formula & symmetry & system & method & remark & result & experiment \\
\hline
MnCoB2 & Pmn21 & (100) surface, 4.5 Å film & SevenNet-l3i5 (machine-learned potential) & - & specific surface energy 2.88 J m-2 & - \\
rhombohedral GePbSnTe4 & R3m & isolated sheet, 1 layer & rev-vdW-DF2 & - & ⟨d_NN⟩ 2.967 Å; thickness excluding van der Waals radii 11.33 Å; lattice parameter along the a axis 4.233 Å & - \\
Co & - & (001) thin film, about 10 Å thick, with Pt for the outermost Co & PBEsol & doubtful & total magnetic moment per atom 1.23 μB per atom & - \\
tetragonal CoCuHf2 & P4/mmm & neutral Hf-on-Co antisite defect, 32-atom cell, from the pure elements & PBEsol & - & E_form 2.23 eV & - \\
GeSi3 & R3m & neutral Ge interstitial, under +1% of biaxial strain in the (0001) plane ({111} on the underlying cubic axes), 52-atom cell, Si-rich & PBE & doubtful: it includes the strain energy of another functional's geometry & E_form 3.83 eV & - \\
(001)-oriented alpha-cristobalite O2Si surface & P41212 & 5.3 Å film & HSE06@PBE & - & conduction band minimum below the vacuum level 3.74 eV & O2Si (amorphous): electron affinity = 0.9 eV (300 K, approximate) \\
rhombohedral S3Sb2 & R-3m & under +1.5% of biaxial strain in the (0001) plane & PBE+D3(BJ) & - & lattice parameter along the a axis 3.938 Å; c lattice constant 26.77 Å & - \\
(100)-oriented orthorhombic AlAsGa2Sb2 surface & Imm2 & 4.3 Å film & HSE06@PBE & - & ionization potential 5.24 eV & - \\
W2MoSi6 & C2/m & (100) surface, 15.6 Å film & r2SCAN+SOC & doubtful: it includes the strain energy of another functional's geometry & specific surface energy 2.61 J m-2 & - \\
(11-20)-oriented rhombohedral Ga2SeTe surface & R-3m & 7.9 Å film & PET-OMat-S (machine-learned potential) & - & specific surface energy 0.14 J m-2 & - \\
(010)-oriented orthorhombic Si2TiZr surface & Pmc21 & 10.3 Å film & LDA & doubtful: it includes the strain energy of another functional's geometry & specific surface energy 2.65 J m-2 & - \\
monoclinic GeO4Si & P21 & - & PBEsol & - & lattice parameter along the a axis 4.994 Å; cell length b 5.033 Å; c lattice constant 7.034 Å; mass density 3.094 g/cc; ⟨d_NN⟩ 1.665 Å; β (conventional cell) 90.23 ° & - \\
hexagonal NbSSe & P63mc & - & LDA & - & electronic DOS in a window of about ±0.2 eV centered on the Fermi energy 0.913 states/eV per atom & - \\
brezinaite (Cr3S4) & C2/m & - & PBE & - & shortest interatomic distance 2.361 Å & - \\
orthorhombic OPb & Pmn21 & isolated sheet, 4 layers & LDA & - & conduction band minimum below the vacuum level 3.17 eV & - \\
In2Se5 & - & isolated sheet & HSE06@PBE & - & ionization potential 5.91 eV & - \\
Ti5Al2C3 & R-3m & Mg substituting for Ti (site 1 of 3), 1 in 20 & r2SCAN & - & electronic DOS in a window of about ±0.4 eV centered on the Fermi energy 0.295 states/eV per atom & - \\
trigonal MoSSe & P-3m1 & substitutional Sb on the Se site, 1 in 8 & rev-vdW-DF2 & - & calculated max. energy gap near E_F 0.353 eV; calculated electronic gap between occupied and empty levels 0.000 eV & MoSSe (Janus 1H monolayer, P3m1): optical gap = 1.75 eV (monolayer, 77 K, photoluminescence) \\
(11-20)-oriented trigonal C2Si surface & P3m1 & 5.9 Å film & HSE03 & - & ionization potential 5.36 eV & - \\
(110)-oriented orthorhombic GeNiPdSi surface & Pmm2 & 9.4 Å film & r2SCAN & - & calculated bandgap 0.00 eV & - \\
tetragonal Si2W & - & - & PBE & - & lattice parameter along the a axis 3.231 Å; c lattice constant 7.877 Å & a = 3.211, c = 7.829 Å (C11, tetragonal) \\
rhombohedral Cd2SeTe & R3m & substitutional Sb on the Se site, 1 in 7 & r2SCANh & - & net spin magnetisation per cell 1 μ_B; largest on-site spin moment 0.229 μ_B & - \\
rhombohedral Al3Ba3GeSi2 & R32 & - & optB88-vdW & - & electronic DOS in a window of about ±0.4 eV centered on the Fermi energy 0.536 states/eV per atom & - \\
orthorhombic HfO8Ti2Zr & C222 & - & MACE-MPA-0 (machine-learned potential) & doubtful: the cell and its end members may not have kept one structure & mixing energy relative to HfTiO4 and ZrTiO4 in the I-4m2 structure 1.881 meV per atom & - \\
rhombohedral LiNaNb2O6 & R3 & - & PBE & - & calculated bandgap 3.25 eV & - \\
trigonal MoSe3TaTe & P3m1 & substitutional Sb on the Te site, 1 in 4 & MACE-MPA-0 (machine-learned potential) & doubtful: it includes the strain energy of another functional's geometry & ΔE_sub 0.60 eV & - \\
monoclinic NbSi6TaW & P2 & substitutional Ge on the Si site (next to 1 Nb, 9 Si, 1 Ta and 3 W), 1 in 24 & PBEsol & - & electronic DOS in a window of about ±0.4 eV centered on the Fermi energy 0.299 states/eV per atom & - \\
(11-20)-oriented wurtzite InP surface & - & 8.3 Å film & r2SCAN & - & calculated bandgap 1.86 eV & InP (P63mc): band gap = 1.42 eV (nanostructure, 300 K, photoluminescence) \\
(001)-oriented orthorhombic GaH3Zr surface & Cmcm & 10.9 Å film & LDA & - & work function Φ 4.62 eV & - \\
(010)-oriented orthorhombic Ge5SiW3 surface & Fmm2 & 7.1 Å film & r2SCAN & doubtful: it includes the strain energy of another functional's geometry & specific surface energy 1.76 J m-2 & - \\
(101)-oriented tetragonal NiRu surface & P4/mmm & 10.5 Å film & SevenNet-l3i5 (machine-learned potential) & - & specific surface energy 1.90 J m-2 & - \\
scheelite-type GeHfO4 & - & - & LAK & - & calculated bandgap 5.28 eV & - \\